Task: estimate the DFT-PBE result for the (10-10) surface of wurtzite GaN in P63mc (11.2 Å film).
Answer: average nearest-neighbor distance 1.911 Å, slab thickness between the outermost nuclei 9.275 Å and minimum distance between any two atoms 1.829 Å

Q: What does vdW-DF give for the (100) surface of TaVO4 in Cmmm (13.1 Å film)?
A: The net magnetization is 0.31 μB/atom.

Task: estimate the HSE06@PBE result for c-boron phosphide(110) (6.4 Å film).
Answer: ionization potential 6.22 eV

Task: estimate the DFT-PBE result for the (100) surface of Co2NiSi6 in I4/mmm (7.5 Å film).
Answer: DOS at the Fermi level 0.559 states/eV per atom

Task: estimate the DFT-PBEsol result for Na3LiBrCl3 in R3m (remark: doubtful: it includes the strain energy of another functional's geometry).
Answer: ΔH_mix relative to Na3LiBr4 (P-43m) and Na3LiCl4 (P-43m) 2.028 meV atom⁻¹

Task: estimate the DFT-PBEsol result for a neutral Mo vacancy in MoAlB MAB phase in Cmcm (30-atom cell).
Answer: density of states within about 0.4 eV of the Fermi energy 0.311 states/eV per atom

Q: What does DFT (LDA) give for Hf3Zr2Se10 in P-3m1?
A: The calculated E_LUMO − E_HOMO is 0.091 eV.

Q: What does PBEsol+SOC give for SnIn(010) in C2/m (11.8 Å film) (remark: doubtful)?
A: The density of states within about 0.2 eV of the Fermi energy is 0.453 states/eV per atom.

Q: What does DFT (LDA) give for Nb3N5(001) in Cmcm (5.2 Å film)?
A: The electron affinity χ is 5.16 eV.

Q: What does DFT (LDA) give for a neutral Ti vacancy (site 1 of 2) in NbWTi2O8 in Pm (24-atom cell, from the pure elements)?
A: The defect formation energy is 5.97 eV.

Task: estimate the WC result for V_Cd[0] in ordered Cd0.75Zn0.25S in P-43m (32-atom cell) (remark: doubtful: the moment doesn't fit the electron count, so bands are partly filled on this k-mesh).
Answer: net spin magnetic moment per cell 0.889 μ_B and maximum local spin moment 0.085 μ_B

Task: estimate the vdW-DF2 result for a nanosheet of BiSbTe3 in C2/m (2 layers).
Answer: ionization potential 4.91 eV

Task: estimate the HSE06@PBE result for Zr2Rh2BiSb(11-20) in R3m (9.0 Å film).
Answer: calculated Eg 0.50 eV

Task: estimate the DFT-PBE result for a neutral N vacancy (site 2 of 3) in Hf5ZrN6 in P-6m2 (48-atom cell).
Answer: density of states within about 0.4 eV of the Fermi energy 0.271 states/eV per atom

Q: What does MEAM (force field) give for Ni2Cu3(10-11) in R-3m (4.3 Å film)?
A: The surface energy σ is 1.57 J m-2.

When PbSe (phase not stated) is measured, the band gap is 0.27 eV (300 K, direct, at L point).
Q: What does HSE06@PBE give for PbSe in Cmcm?
A: The calculated Eg is 1.16 eV.

Q: What does DFT (LDA) give for Sn2S2SeTe in P3m1 (under -0.75% of biaxial strain in the (0001) plane (on the ordered crystal's own axes))?
A: The density of states within about 0.4 eV of the Fermi energy is 0.288 states/eV per atom.

Measurements on HfO2 (phase not stated) find an electron affinity of 2.5 eV.
Task: estimate the DFT-PBEsol result for ferroelectric orthorhombic hafnium oxide(100) (5.2 Å film).
Answer: electron affinity χ 3.37 eV

Task: estimate the DFT-PBE result for a neutral H interstitial in Ti3WCN in Imm2 (30-atom cell).
Answer: maximum host-atom displacement 0.017 Å

Q: What does PET-OMat-S (machine-learned potential) give for NbWS2Se2 in Cm (remark: doubtful: it includes the strain energy of another functional's geometry)?
A: The ΔEf is -0.80 eV atom⁻¹.

Task: estimate the rev-vdW-DF2 result for CuSnO2 in P4mm (remark: doubtful).
Answer: density of states within about 0.4 eV of the Fermi energy 0.382 states/eV per atom

Q: What does DFT (r2SCAN) give for Si_i[0] in SnGe4Si7 in P1 (24-atom cell)?
A: The calculated E_LUMO − E_HOMO is 0.000 eV.

As measured, Sb2SeTe2 (R-3m) has a volume of 30.32 Å³/atom (302 K, diffraction).
Q: What does PBE+D3(BJ) give for tetradymite-type Sb2SeTe2 in R-3m?
A: The atomic volume is 29.7 A^3/atom.

Q: What does DFT (LDA) give for the (110) surface of B2 CoFe in Pm-3m (15.8 Å film)?
A: The workfunction is 4.96 eV.